We ran HSE06 on the (11-20) Ca2LuSbO6 surface (#148) (8.6 Å thick film) and found that its surface energy γ is 1.26 J m⁻².

When the (100) surface of V2Se3 (P-1) (12.3 Å film) is calculated with r²SCAN (remark: not the ground state), the net magnetization is 0.80 μ_B/atom.

When the (101) Nb2Rh surface (#140) (6.0 Å thick film) is calculated with r2SCAN+SOC (remark: doubtful: it includes the strain energy of another functional's geometry), the surface energy γ is 2.46 J m⁻².

Measurements on NiFe (P4/mmm) find a volume of 11.49 Å³/atom (diffraction). When L10 NiFe (#123) is calculated with PET-OMat-S (machine-learned potential), the average volume per atom is 11.2 Å³ per atom.

When the (100) Co5Ag3 surface (#44) (6.6 Å thick film) is calculated with EAM (force field), the surface energy γ is 1.48 J m⁻².

When Sb_P (next to 1 B) in Al2BP2As (#156) (1 out of 18) is calculated with GW (G0W0@PBE), the computed largest spacing between adjacent energy levels near the Fermi level is 1.609 eV and the computed highest occupied to lowest unoccupied eigenvalue gap is 1.609 eV.

When the (110) super-Cmcm indium(III) antimonide surface (13.0 Å thick film) is calculated with PBEsol, the mean nearest-neighbour (NN) spacing is 2.952 Å, the vertical distance between the film's topmost and bottommost nuclei is 12.26 Å and the minimum atomic pair distance r_min is 2.902 Å.

When LiAl2Pt3Pd6 (#12) is calculated with r2SCAN+SOC, the computed band gap is 0.00 eV.

We ran HSE06 on La3Sb2S (#164) and found that its mean density of states in a window of roughly ±0.4 eV centred on EF is 0.273 states/eV per atom.

When CuO2F2 (#12) is calculated with r2SCAN+D3(BJ), the enthalpy of formation is -1.04 eV atom⁻¹.

We ran PET-OMat-S+D3(BJ) (machine-learned potential) on Sr2Sc2Ag2TeSe5 (#8) and found that its compression modulus is 52 GPa.

When the (001) surface of VO (P4/nmm) (4.5 Å film) is calculated with HSE06, the net magnetization is 1.45 μ_B/atom.

We ran PBEsol on the (101) LaRu2Sb2 surface (#139) (4.1 Å thick film) and found that its vacuum work function is 4.46 eV.

We ran vdW-DF on Pt_i⁰ in Ba6IrPtAu2 (#146) (relative to the pure elements, supercell of 30 atoms) (remark: doubtful: it includes the strain energy of another functional's geometry) and found that its E_f is -1.62 eV.

When V_Te⁰ in Ag2HgSnS3Te (#8) (relative to the pure elements, supercell of 32 atoms) is calculated with PET-OMat-S (machine-learned potential), the E_f is 0.76 eV.

We ran PBEsol on Rb2Ag2HfTe4 (C222) and found that its compression modulus is 22 GPa.